First-principles data

At the BEEF-vdW level, InAsS (space group P21/m, no. 11) (+1.6% uniaxial strain parallel to [100]) shows a volume of 24.7 Å³/atom. According to HISS, BaCaZnAs2 (space group Cmc21) has a volume of 26.7 Å³/atom. According to r2SCAN, Ca2Ba2As2O (space group I4/mmm, no. 139) has a volume of 27.0 Å³/atom. At the PBEsol level, Y4Al3N7 (space group R3m) shows a volume of 11.7 Å³/atom. At the r²SCAN+rVV10 level, Au6In (space group P4/mmm) shows a volume of 19.0 Å³/atom. According to HSE06, Ta2CuPdAl2 (space group C2/m) has a volume of 15.0 Å³/atom. According to SevenNet-l3i5+D3(BJ) (machine-learned potential), Hf2ZrS4Se2 (space group P3m1) has a volume of 22.7 Å³/atom. At the HSE06 level, CuZn2Ga (space group Pmm2) shows a volume of 14.4 Å³/atom. At the HSE06 level, Co2Mo (space group Cmcm, no. 63) (at p = 20 GPa) shows a volume of 10.9 Å³/atom. At the r2SCAN level, ZnAgPd2 (space group Fm-3m, no. 225) (at p = 4 GPa) shows a volume of 14.7 Å³/atom. At the optB88-vdW level, rocksalt GeSe (space group Fm-3m, no. 225) shows a volume of 23.5 Å³/atom. As measured, GeSe (Pnma) has a volume of 22.91 Å³/atom (diffraction). According to LDA, LaAg2Al2 (space group I4/mmm) (+0.75% biaxial strain in the (110) plane) has a volume of 20.5 Å³/atom. According to r2SCAN, V3Mo5 (space group P4/mmm) (-1% biaxial strain in the (001) plane) has a volume of 14.5 Å³/atom. At the r2SCAN level, Rh3W (space group I4/mmm, no. 139) (at p = 5 GPa) shows a volume of 13.9 Å³/atom. In the lab, Rh3W (P63/mmc) at ambient pressure shows a volume of 14.00 Å³/atom (diffraction). According to TM, AlGa3P3N (space group Pm, no. 6) (remark: doubtful: the cell isn't fully relaxed) has a volume of 17.3 Å³/atom. At the r2SCAN level, Sn2PbSi (space group I-42d) shows a volume of 32.3 Å³/atom. According to r2SCAN, K4Br2IClF4 (space group Amm2) has a volume of 24.4 Å³/atom. According to r2SCAN, Zr3Ir2CuAl3 (space group P-62m) has a volume of 17.1 Å³/atom. According to PET-OMAD-S (machine-learned potential), NaLaSrSSe2 (space group Cmcm, no. 63) has a volume of 26.7 Å³/atom. According to LDA, V2CGa (space group R-3m) has a volume of 11.4 Å³/atom. At the r2SCAN level, InNa3P2 (space group Ibam, no. 72) (-2% (001) biaxial strain) shows a volume of 24.1 Å³/atom. Experiment gives unstrained InNa3P2 (P21/c) a volume of 22.15 Å³/atom (diffraction). At the CHGNet 0.3.0+D3(BJ) (machine-learned potential) level, InS (space group R3m, no. 160) shows a volume of 26.2 Å³/atom. In experiments on InS (Pnnm), the volume is 23.29 Å³/atom (diffraction). At the r2SCAN level, Ti2Ta5Mo (space group I4/mmm) shows a volume of 17.4 Å³/atom. According to r2SCAN, TiCa2O4 (space group I4/mmm, no. 139) has a volume of 12.5 Å³/atom. At the PET-OMAD-S+D3(BJ) (machine-learned potential) level, Sr2SeI2 (space group P-3m1) shows a volume of 35.2 Å³/atom. At the r2SCAN level, As2GeO5 (space group Cmc21, no. 36) (remark: doubtful: two programs disagree under PBEsol) shows a volume of 14.6 Å³/atom. At the MACE-MPA-0 (machine-learned potential) level, Sn4NiMn3Lu2 (space group C222, no. 21) shows a volume of 20.1 Å³/atom. At the PBEsol level, Lu4Sr2BaO9 (space group R3, no. 146) shows a volume of 15.3 Å³/atom. At the PBEsol+D3 level, In2HgCu2Se3S2 (space group Cm, no. 8) shows a volume of 23.0 Å³/atom. At the PET-MAD-S 1.6 (machine-learned potential) level, ZnGaNO (space group Pmc21) shows a volume of 11.6 Å³/atom. According to optB86b-vdW, AgAuSc (space group P4/mmm, no. 123) has a volume of 18.2 Å³/atom. At the r²SCAN+rVV10 level, LiRh (space group P-6m2) shows a volume of 13.0 Å³/atom.